First-principles data

Calculations on Bi2Sc3Te in C2/m with r²SCAN yield a net magnetic moment of 0.00 μB/atom. Calculations on the (112) surface of TiB in Pnma with r²SCAN yield a surface energy of 3.31 J/m2. Calculations on CuIn3P2Te2 in P-4m2 with r2SCAN+rVV10 yield a volume of 27.6 Å³/atom. Calculations on P16Sb16Sn16TcZn15 in P1 with r2SCAN+rVV10 yield a net magnetic moment of 0.00 μB/atom. Calculations on Mn at the In position (Mn_In) in CdInPS in R3m with the study of a defect (r2SCAN+rVV10, along one configuration coordinate) yield a width of the defect's emission band at half its height, at 300 K of 0.29 eV and a defect's Huang-Rhys factor of 8.3. With a learned potential, on slabs that it relaxed and DFT didn't, we obtain for As2NiO4 in P42/mbc a mean surface energy of the equilibrium shape, from slabs that a learned potential relaxed and DFT didn't of 0.57 J/m², a share of the equilibrium shape on its main form of face, from slabs that a learned potential relaxed and DFT didn't of 49 %, a flatness of the equilibrium shape, from slabs that a learned potential relaxed and DFT didn't of 1, an elongation of the equilibrium shape, from slabs that a learned potential relaxed and DFT didn't of 1.691 and a sphericity of the equilibrium shape, from slabs that a learned potential relaxed and DFT didn't of 0.87. With r²SCAN, we obtain for GeTeZr2 in R3m a calculated band gap of 0.00 eV. Calculations on the (110) surface of antiperovskite Ba3SnO in Pm-3m with r2SCAN+rVV10 yield a work function of 1.70 eV. Calculations on AlCa3FO14Si3Ti2 in P-1 with r²SCAN yield a shear modulus of 77 GPa and a Young's modulus of 195 GPa. Experiment gives Cr2O6W (P42/mnm) a volume of 10.28 Å³/atom (diffraction). With HSE, we obtain for inverse trirutile Cr2O6W in P42/mnm a volume of 10.3 Å³/atom. With HSE, we obtain for ordered Mg0.5Zn0.5Se in I-42d a calculated least direct gap of 3.01 eV and a calculated band gap with spin-orbit coupling of 2.88 eV. Calculations on the (10-11) surface of Sc3AlN2 in P63/mmc with r²SCAN yield a surface energy of 1.55 J/m2. Calculations on BaNi2Sb2 in C2/m with r2SCAN+rVV10 yield a net magnetic moment of 0.00 μB/atom. Calculations on Fe6GeV in R-3m with r²SCAN (remark: 39% if the elements aren't told apart) yield a share of the equilibrium shape on its main form of face of 29.1 %. Calculations on InSbTe3 in R3m with HSE06 with spin-orbit coupling yield an excess of the least direct gap over the band gap by HSE06 with spin-orbit coupling of 0.44 eV and a narrowing of HSE06's band gap by spin-orbit coupling of 0.16 eV. With r²SCAN, we obtain for the (201) surface of PbMg4Ti5O16 in Cm (remark: may be polar) a surface energy of 1.13 J/m2. Calculations on a (010)-oriented orthorhombic strontium zirconium oxide surface in Pnma with band alignment (HSE06, as a correction to r2SCAN+rVV10) (remark: from the mean of two faces 1.6 eV apart; about 1.6 eV less on a face of like energy) yield a barrier for electrons from silicon by HSE06 at the most stable face of 3.83 eV. With r2SCAN+rVV10, we obtain for CuF6Ir in R-3 a largest atomic moment of 0.76 μB, a magnetisation of 0.25 T and a lead of parallel spins over the best other order of 10 meV per magnetic atom. Calculations on CsY2CuS4 in Cmcm with r²SCAN yield a net magnetic moment of 0.00 μB/atom. With r²SCAN, we obtain for a (100)-oriented Nd3Te2 surface in Pnma a work function of 3.24 eV. With r²SCAN, we obtain for Ba2ClP in R-3m a net magnetic moment of 0.00 μB/atom. With r2SCAN+rVV10, we obtain for Al2Rb2Sb3 in C2/m a net magnetic moment of 0.00 μB/atom. Calculations on Ca2SiO4 (calcium orthosilicate) in Fd-3m with r2SCAN+U ΔSCF, scaled to measurement yield an estimated energy of Eu²⁺'s lowest 4f-5d absorption of 0.74 eV. Calculations on fresnoite-type K2O8V3 with r2SCAN+U yield a shear modulus of 19 GPa and a Young's modulus of 50 GPa.